Computed values

Q: What does LDA give for the (010) surface of NbMo5 (Cmmm) (20.0 Å film)?
A: The workfunction is 4.84 eV.

Q: What does GGA-PBE give for In substituting for Nb in NbZrO4 (P-4m2) (under -2.4% of biaxial strain in the (001) plane, 1 in 4) (remark: doubtful)?
A: The average DOS within approximately ±0.4 eV of the Fermi level is 0.290 states/eV per atom.

Q: What does HSE06@PBE give for a sheet of HfSSe (P2/m) (4 layers)?
A: The ionization potential (IP) is 6.18 eV.

Q: What does GGA-PBE give for TiNiSi (F-43m)?
A: The lattice parameter a is 5.575 angstrom, the ρ is 5.162 g/cm³, the average nearest-neighbor distance is 2.414 angstrom and the minimum distance between any two atoms is 2.414 angstrom.

Task: estimate the PBE+D3(BJ) result for a two-dimensional structure of ZrTiSe2Te2 (No. 6) (1L).
Answer: formation energy -0.87 eV/atom

Q: What does HSE06+D3(BJ) give for the V(Sn)⁰ defect in a sheet of SnO (36-atom supercell) (remark: doubtful: this k-mesh is coarse for a metal)?
A: The workfunction is 5.65 eV.

Task: estimate the GGA-PBE result for GaAl2BN4 (No. 39).
Answer: lattice parameter a 6.025 angstrom, b lattice parameter 6.028 angstrom and c lattice constant 8.433 angstrom

Task: estimate the LDA result for a two-dimensional structure of GeSb2Se2Te2 (No. 160) (1L) (remark: doubtful).
Answer: ionization potential (IP) 6.08 eV

Task: estimate the r²SCAN result for the Se(i)⁰ defect in TiSe (No. 62) (32-atom supercell).
Answer: average DOS within approximately ±0.4 eV of the Fermi level 0.595 states/eV per atom

Task: estimate the GGA-PBE result for the Te(As) defect (next to 4 B) in GaBAs2 (No. 156) (dopant: Te, 25%).
Answer: lattice parameter a 3.892 angstrom, c lattice constant 12.36 angstrom, ⟨d⟩ from the doped site to its 4 NNs 2.324 angstrom and relative change in mean atomic volume 8.250 %

Task: estimate the PBE0@PBE result for the CsMgCl3(10-10) surface (No. 194) (12.5 Å thick layer).
Answer: calculated lowest direct bandgap 7.157 eV
When bulk CsMgCl3 (P63/mmc) is measured, the band gap is 8.5 eV.

Task: estimate the PET-MAD-S 1.6 (machine-learned potential) result for ZrTa2Au (Ama2).
Answer: bulk elastic modulus 146 GPa

Q: What does PBE+D3(BJ) give for a two-dimensional structure of 2H-NbS2 (No. 194) (5L)?
A: The workfunction is 6.09 eV.

Task: estimate the GGA-PBEsol result for the Hf2Zr2AuCu(1 0 0) surface (No. 12) (11.2 Å thick layer).
Answer: workfunction 4.02 eV

Q: What does BLYP give for the Sc(Y)⁰ defect in YScInN3 (No. 156) (24-atom cell, chemical potentials of the pure elements) (remark: doubtful: it includes the strain energy of another functional's geometry)?
A: The E_f is -0.74 eV.

Task: estimate the GGA-PBEsol result for As substituting for Si in CaPd2Si2 (I4/mmm) (1 in 10).
Answer: average DOS within approximately ±0.4 eV of the Fermi level 0.499 states/eV per atom

Task: estimate the MACE-MPA-0 (machine-learned potential) result for SnGeSe4 (No. 14).
Answer: formation energy -0.20 eV/atom

Task: estimate the GGA-PBE result for the YTaGa6(1 0 0) surface (No. 107) (4.0 Å thick layer).
Answer: average nearest-neighbor distance 2.622 angstrom, slab thickness d between the centres of the outermost atoms 3.329 angstrom and minimum distance between any two atoms 2.458 angstrom

Task: estimate the GGA-PBE result for the Re(Ru) defect in RuAsP (No. 31) (substituted fraction x = 1/8).
Answer: lattice parameter a 2.958 angstrom, b lattice parameter 5.331 angstrom, c lattice constant 6.100 angstrom, ⟨d⟩ from the doped site to its 6 NNs 2.449 angstrom and relative change in mean atomic volume 0.744 %

Q: What does PET-OMAD-S (machine-learned potential) give for β-Ge3N4?
A: The mean atomic volume is 12.4 Å^3/atom.

Q: What does GGA-PBE give for the WGe2(0 0 1) surface (No. 139) (8.3 Å thick layer)?
A: The workfunction is 4.53 eV.

Q: What does GGA-PBE give for SnSi2CGe2 (No. 44)?
A: The mean atomic volume is 19.7 Å^3/atom.

Task: estimate the SevenNet-0 (machine-learned potential) result for Hg2Zn3SeTe4 (No. 44).
Answer: formation energy -0.38 eV/atom

Q: What does GGA-PBEsol give for CdHgTe2 (No. 8)?
A: The avg. distance from Hg to its 4 NNs is 2.819 angstrom.

Task: estimate the MACE-MPA-0+D3(BJ) (machine-learned potential) result for the V(Te)⁰ defect in Ce2S2Te (No. 164) (30-atom cell, chemical potentials of the pure elements).
Answer: E_f 3.62 eV

Q: What does PET-OMat-S (machine-learned potential) give for the WMoC(11-20) surface (No. 160) (4.5 Å thick layer)?
A: The surface energy is 3.06 J/m^2.

Task: estimate the HSE result for a two-dimensional structure of BiSbSeTe2 (No. 6) (1L) (remark: doubtful).
Answer: E_vac − E_CBM 4.20 eV

Task: estimate the GGA-PBE result for BaSrZrRuO6 (No. 8).
Answer: average DOS within approximately ±0.4 eV of the Fermi level 0.208 states/eV per atom, spin polarization near the Fermi level -45.11 %, largest atomic spin magnetic moment 1.406 μ_B and mixing energy relative to Ba2ZrRuO6 and Sr2ZrRuO6 in the C2/m structure 5.668 meV per atom

Task: estimate the optB88-vdW result for the V(O)⁰ defect in Ag2O (No. 134) (in-plane strain: +1.5% biaxial, plane: (001), cell size: 24 atoms, μ_Ag at the Ag-rich limit).
Answer: E_f 0.31 eV

Q: What does PET-OMat-S (machine-learned potential) give for a neutral As-on-Sb antisite (site 3 of 5) in Ga3Al3AsSb5 (P1) (24-atom cell, from the pure elements)?
A: The E_f is -0.48 eV.

Task: estimate the GGA-PBEsol result for the Cd(Ag) defect in Pt3Ag2 (No. 12) (dopant: Cd, 25%).
Answer: average DOS within approximately ±0.4 eV of the Fermi level 0.749 states/eV per atom

Task: estimate the PBE+D3(BJ) result for Bi substituting for Te (next to 1 Mo and 2 W) in W3MoSe4Te4 (Pmm2) (25% Bi).
Answer: lattice parameter a 3.332 angstrom, b lattice parameter 13.67 angstrom, c lattice constant 5.859 angstrom, ⟨d⟩ from the doped site to its 3 NNs 2.916 angstrom and relative change in mean atomic volume 0.707 %